DFT results

With PET-OMAD-S (machine-learned potential), we obtain for an atomically thin sheet of SnS2 (tin disulfide) (+1.2% biaxial strain in its plane) (remark: without LO-TO splitting) a highest zone-center phonon of 343 cm⁻¹.
Calculations on HfPdPb (Pnma) (on the lattice of HfCuPb) with GGA-PBEsol yield a calculated band gap of 0.00 eV.
Calculations on PtNi6Cu (P4/mmm) with MACE-MPA-0 (machine-learned potential) yield a bulk modulus of 197 GPa.
Calculations on Ru21B6Sn2 (Fm-3m) with r²SCAN yield a formation energy of -0.07 eV per atom.
Calculations on SnGe4Te5 (C2/m) with GGA-PBEsol (remark: doubtful: the gap is so narrow that the bands may be crossed or inverted) yield a calculated band gap of 0.06 eV.
Calculations on Ta7Co6 (R-3m) with LDA yield a density of states within about 0.4 eV of the Fermi level of 1.047 states/eV per atom.
With LDA, we obtain for Sc2FeGa4Sn2 (I4/mmm) (-0.75% biaxial strain in the (001) plane) a volume of 17.7 Å³ per atom.
Calculations on Nb6Co7 (R-3m) (on the lattice of Nb6Pd7) with HSE yield a magnetic moment of 1.14 μB per atom.
Calculations on Ag3PS4 (silver thiophosphate) (Pmn2_1) (-3.6% uniaxial strain along [010], other dimensions held) with HSE yield a calculated smallest direct gap of 2.437 eV. In experiments on unstrained Ag3PS4 (Pmn21), the band gap is 2.43 eV (powder, diffuse reflectance).
With r²SCAN, we obtain for Sc4La4Sb3As (Amm2) a calculated band gap of 0.00 eV.
With HSE06+D3, we obtain for Ag4TeF2 (I4/mmm) a calculated smallest direct gap of 3.541 eV.
With GGA-PBEsol, we obtain for Cu2ZnGeTe3Se (P1) (P1 order with 42% unlike pairs) an energy relative to the Cm order with 50% unlike pairs of 2.061 meV/atom.